Calculated properties

Sn3ZrSr4O12 (space group P4/m) was studied in LDA (remark: doubtful: it includes the strain energy of another functional's geometry), where its ΔE_mix vs. I4/mcm SrSnO3 and I4/mcm SrZrO3 equals -11.49 meV atom⁻¹. Within PBE+D3(BJ), diantimony triselenide (space group Pnma) is found to have a length of lattice vector a of 11.68 angstrom, a lattice parameter b of 3.992 angstrom, a unit-cell edge length c of 11.32 angstrom, a D_calc of 6.043 g/cc, an average nearest-neighbor distance ⟨d_NN⟩ of 2.691 angstrom and a mean interlayer distance of 5.841 angstrom. When it is measured, a = 11.788, b = 3.979, c = 11.635 Å (300 K, powder XRD, on the paper's own axes) and the density is 5.81 g/cm³ (orthorhombic). Within LDA, an atomically thin sheet of Sn2MoS6 (space group R-3) (2 ML) (remark: doubtful: the cells may differ in a second way, such as a distortion that only some of them made, so their differences needn't come from the stated change) is found to have a cleavage energy E_cl of 0.16 J m-2. GeTiO3 (space group R-3) was studied in MACE-MPA-0 (machine-learned potential), where its volume per atom equals 14.7 A^3/atom. the (010) GeSi4C surface (space group Imm2) (thickness t = 7.3 Å) was studied in GGA-PBEsol, where its E_surf equals 1.32 J m-2. An atomically thin sheet of MoSeTe (space group R3m) (4 ML) was studied in PBE+D3(BJ) (remark: doubtful), where its work function equals 3.41 eV. A neutral Si-on-Ti antisite in TiNiSi2 (space group P4/mmm) (32-atom cell, from the pure elements) was studied in LDA, where its defect formation enthalpy ΔH_f equals 3.46 eV. Within GGA-PBEsol, Al at the Zn position in ZnCdTe2 (space group P3m1) (1-in-9 replacement) (remark: doubtful: it includes the strain energy of another functional's geometry) is found to have a ΔE_sub of 0.79 eV. the (11-20) CrNaSe2 surface (space group R-3m) (thickness t = 7.4 Å) was studied in PBEsol+U, where its largest local magnetic moment (spin contribution) equals 3.530 μ_B. Within GGA-PBEsol, a neutral Ge vacancy (next to 4 Si) in Ge2Si3 (space group Cm) (30-atom cell) (remark: doubtful) is found to have a net μ_spin per cell of 0.360 μ_B and a largest local magnetic moment (spin contribution) of 0.042 μ_B. Within HSE06@PBE, the (110) tetragonal silver indium disulfide surface (thickness t = 4.1 Å) is found to have a computed E_g of 3.03 eV. When bulk AgInS2 (chalcopyrite, I-42d) is measured, the band gap is 1.9 eV. the (10-10) Zr2HfN3 surface (space group P-3m1) (thickness t = 8.4 Å) was studied in GGA-PBE, where its average DOS within approximately ±0.2 eV of the Fermi level equals 0.507 states/eV per atom. Within GGA-PBEsol, O at the N position in tetrairon mononitride (space group Pm-3m) (x_O = 25%) is found to have an average DOS within approximately ±0.4 eV of the Fermi level of 1.032 states/eV per atom, a net μ_spin per cell of 38.48 μ_B and a largest local magnetic moment (spin contribution) of 2.896 μ_B. Within HSE, Bi3Te2S (space group P-3m1) is found to have a computed energy gap between occupied and unoccupied states of 0.084 eV. Within optB88-vdW, the (110) surface of rock-salt TaC (space group Fm-3m) (9.4 Å film) is found to have an average DOS within approximately ±0.2 eV of the Fermi level of 0.396 states/eV per atom. the (11-20) B2NP surface (space group P3m1) (thickness t = 4.3 Å) was studied in revPBE, where its computed direct gap E_g,dir equals 0.760 eV.